Calculated properties

## BiAuRb2Cs3Sb (R3m)
DD-PBE0 results
calculated band gap: 1.19 eV

## CuSr2O2ClI(100) (I4mm), 7.9 Å film
HISS results
calculated band gap: 0.00 eV

## LiNbO2 (P63/mmc), Mg substituting for Li, 1 in 8
HSE06 hybrid DFT results
calculated widest gap near the Fermi level: 2.339 eV
calculated gap between filled and empty levels: 0.000 eV

## VO2 (Cmcm)
SevenNet-0 (machine-learned potential) results
volume: 12.7 Å³/atom
measured: VO2 (P21/c): volume 9.84 Å³/atom (diffraction)

## Ba2MgAu6Si (R-3m), (11-20) surface, 6.7 Å film
HSE06 hybrid DFT results
remark: doubtful
density of states within about 0.2 eV of the Fermi level: 0.172 states/eV per atom

## ZrHfS2Te2, neutral vacant Te site in a sheet, 36-atom cell
r2SCAN meta-GGA results
remark: doubtful
work function: 4.83 eV

## Ti7Rh (Immm), (100) surface, 7.7 Å film
r2SCAN meta-GGA results
mean distance to the nearest neighbour: 2.635 Å
distance between the film's outermost nuclei: 6.038 Å
shortest distance between two atoms: 2.450 Å

## V4GeSiN2 (P-6m2)
DFT (PBEsol) results
elastic constant C33: 343.3 GPa
elastic constant C44: 144.1 GPa
Poisson's ratio (Hill average): 0.297
longitudinal speed of sound in a polycrystal: 7.526 km/s
transverse speed of sound in a polycrystal: 4.046 km/s
elastic Debye temperature: 602.3 K

## RuI3 (P-31m)
r2SCAN+rVV10 results
density of states within about 0.4 eV of the Fermi level: 0.856 states/eV per atom
spin polarisation near the Fermi level: -51.21 %
largest spin moment on one atom: 0.636 μB

## AgCsTeS3 (P2_1/c)
r2SCAN meta-GGA results
calculated band gap: 1.89 eV
measured: AgCsTeS3 (β-KAgTeS3 type): band gap 2.4 eV

## AuCuRb2Cl2Br4 (I4/mmm)
r2SCAN+SOC results
calculated smallest direct gap: 0.503 eV

## Ge3P4 (P-43m), B substituting for Ge, 1 in 24
r2SCAN meta-GGA results
calculated widest gap near the Fermi level: 0.243 eV
calculated gap between filled and empty levels: 0.000 eV

## Sn3GeO4 (P1)
rev-vdW-DF2 results
volume: 18.6 Å³/atom

## TlCs2Cl5 (I4mm), neutral vacant Tl site, 32-atom cell
DFT (PBEsol) results
net spin moment of the cell: 1 μB
largest spin moment on one atom: 0.305 μB

## TiMoSiC3 (P3m1), neutral C-on-Mo antisite (site 1 of 2), 48-atom cell
r2SCAN meta-GGA results
density of states within about 0.4 eV of the Fermi level: 0.209 states/eV per atom

## GaNb2C MAX phase (P6_3/mmc)
r2SCAN meta-GGA results
density of states within about 0.4 eV of the Fermi level: 0.389 states/eV per atom

## Sc8Se (P-62m), neutral vacant Sc site (12-fold site), 27-atom cell, Se-rich
HSE06 hybrid DFT results
remark: doubtful: it includes the strain energy of another functional's geometry
formation energy: 1.37 eV

## W5Ti3 (C2/m), neutral Ti antisite on the W site (next to 2 Ti and 6 W), 24-atom cell, Ti-rich
DFT (PBEsol) results
formation energy: 0.07 eV

## Cd6SSeTe4 (P3m1), neutral Te vacancy (site 1 of 4), 36-atom cell, from the pure elements
r2SCAN+D3(BJ)-ATM results
remark: doubtful: it includes the strain energy of another functional's geometry
formation energy: 2.89 eV

## Pb2Y12As7Sb7 (R-3), far pair
OFR2 results
density of states within about 0.4 eV of the Fermi level: 0.316 states/eV per atom

## AgBiOSe (P4/nmm)
HSEsol+SOC results
calculated smallest direct gap: 0.869 eV
hole mass (harmonic mean over directions): 0.384 m_e

## NbCrCa2O6(010) (P2_1/c), 8.2 Å film
r2SCAN meta-GGA results
remark: not the ground state
ionization energy: 4.75 eV

## Nb3CN2 (Immm)
r2SCAN meta-GGA results
density of states within about 0.4 eV of the Fermi level: 0.381 states/eV per atom

## BiCuO3, slab model of the (001) surface, about 13 Å thick (on the ordered crystal's own axes), with Sb for the outermost Bi
HSEsol+SOC results
calculated smallest direct gap: 1.745 eV